DFT results

PBE+D3(BJ) predicts that ordered Ta1.5Nb1.5Br8 [Cm] (biaxially strained by +1% in the (001) plane) (remark: doubtful: the gap is so narrow that the bands may be crossed or inverted) has a computed smallest valence-to-conduction band gap at the same k-point of 0.067 eV.
LAK predicts that ordered Ge0.5Sn0.5O2 [P312] has a computed smallest valence-to-conduction band gap at the same k-point of 3.237 eV.
HSE06 predicts that FeSrBaH6 [F-43m] (fixed BaCaFeH6 cell) has a computed smallest valence-to-conduction band gap at the same k-point of 3.338 eV.
Experiment gives InN (P63mc) a band gap of 0.7 eV (photoluminescence). B3LYP predicts that hexagonal InN has a computed smallest valence-to-conduction band gap at the same k-point of 1.002 eV.
PBE gives AlGaInN3 [P3m1] (biaxially strained by +0.75% in the (0001) plane) a computed smallest valence-to-conduction band gap at the same k-point of 0.609 eV.
GFN1-xTB (tight binding) gives GeSi2N4 [Pm] (-2% biaxial strain in the (100) plane) a computed smallest valence-to-conduction band gap at the same k-point of 4.217 eV.
HSE06@PBE gives BaB2ZrO6 [R-3] a computed smallest valence-to-conduction band gap at the same k-point of 6.476 eV.
LDA predicts that Li2NbPO6 [R3] (on the lattice of Li2NbAsO6) has a computed smallest valence-to-conduction band gap at the same k-point of 2.761 eV.
rev-vdW-DF2 gives MoWS2Te2 [P3m1] (biaxially strained by +3% in the (0001) plane) a computed smallest valence-to-conduction band gap at the same k-point of 1.079 eV.
PBEsol+D3(BJ) predicts that SnBi2Sb2Te7 [P-3m1] (at 1 GPa) (remark: doubtful: the gap is so narrow that the bands may be crossed or inverted) has a computed smallest valence-to-conduction band gap at the same k-point of 0.122 eV.
GW (G₀W₀@PBE) predicts that In2GaYN4 [Pm] (+2% uniaxial strain along [001], other dimensions held) has a computed smallest valence-to-conduction band gap at the same k-point of 1.103 eV.
AM05 gives NaSbO2 [P4mm] (biaxially strained by +1% in the (110) plane) a computed smallest valence-to-conduction band gap at the same k-point of 1.383 eV.
HSE06 predicts that a 2D sheet of Sn2Hf2S3Se5 has a computed smallest valence-to-conduction band gap at the same k-point of 2.006 eV.
PBE+U predicts that delafossite AgAlO2 [R-3m] has a computed smallest valence-to-conduction band gap at the same k-point of 2.929 eV.
PBEsol gives AlSc2N3 [P-3m1] (under uniaxial strain of +1% in the [11-20] direction) a computed smallest valence-to-conduction band gap at the same k-point of 1.231 eV.
PBE0@PBE predicts that Rb2TaNbO6 [Pm] (on the lattice of K2TaNbO6) has a computed smallest valence-to-conduction band gap at the same k-point of 4.697 eV.